Computed values

Task: estimate the PBE+D3(BJ) result for Sb4Se3Te3 in Pmn21 (-0.5% biaxial strain in the (010) plane).
Answer: lattice constant a 4.093 Å, lattice constant b 12.16 Å, lattice constant c 11.52 Å, density 6.406 g/cm³, mean distance to the nearest neighbour 2.787 Å and shortest distance from Sb to its first shell of neighbours 2.646 Å

Task: estimate the PBEsol result for Sr2H3NO6 in P-62m (remark: doubtful).
Answer: hole mass (harmonic mean over directions) 3.931 m_e

Q: What does PBE give for Zn3S2Se in I-4m2 (remark: without LO-TO splitting)?
A: The highest zone-center phonon is 310 cm-1.

Q: What does PBEsol+U give for FeNbO<sub>6</sub>Pb<sub>2</sub> in No. 225 (spins ferromagnetic)?
A: The magnetic moment is 0.50 μB/atom.

Task: estimate the rVV10 result for Al<sub>2</sub>I<sub>2</sub>P<sub>2</sub>Zn in No. 160.
Answer: density of states within about 0.4 eV of the Fermi level 0.340 states/eV per atom

Task: estimate the PBE+D3(BJ) result for S<sub>3</sub>SeTaW in No. 156.
Answer: volume 18.7 Å³/atom

Task: estimate the PBEsol result for CoFe in No. 221.
Answer: magnetic moment 2.19 μB/atom
Experimentally, it has a saturation moment per atom of 2.42 μB (magnetization).

Task: estimate the PW91 result for Zr3VN4 in Pm-3m.
Answer: calculated band gap 0.00 eV

Task: estimate the LDA result for PbSnSeTe in P4/mmm (-1.5% biaxial strain in the (001) plane).
Answer: volume 28.2 Å³/atom

Task: estimate the revTPSS result for IrRhAl2 in P4/mmm (+1% biaxial strain in the (001) plane).
Answer: density of states within about 0.2 eV of the Fermi level 0.277 states/eV per atom, mean Fermi velocity 4.387 10⁵ m/s, energy relative to the unstrained cell 3.212 meV/atom and mean in-plane stress, positive in tension 3.850 GPa

Q: What does PBEsol give for a nanosheet of O<sub>4</sub>SSn (-0.5% biaxial strain in its plane)?
A: The ionization potential is 8.04 eV.

Q: What does r²SCAN give for AuLiMgSn in No. 216 (remark: without LO-TO splitting)?
A: The highest zone-center phonon is 302 cm-1.

Task: estimate the HSE03 result for BaBiLiO<sub>6</sub>Te in No. 216.
Answer: calculated band gap 2.56 eV

Task: estimate the PET-OMat-S (machine-learned potential) result for ordered Rb<sub>0.5</sub>Li<sub>0.5</sub>TaO<sub>3</sub> in No. 225 (at 2.5 GPa).
Answer: volume 12.8 Å³/atom

Q: What does r²SCAN give for spinel CdCr<sub>2</sub>O<sub>4</sub> in No. 227 (remark: doubtful: it includes the strain energy of another functional's geometry)?
A: The formation energy is -2.13 eV/atom.

Q: What does GFN1-xTB (tight binding) give for ordered W<sub>0.25</sub>Mo<sub>0.75</sub>SSe in No. 156 (remark: doubtful: it relaxed to a cell whose proportions differ from the given one's by over 8%)?
A: The calculated smallest direct gap is 0.624 eV.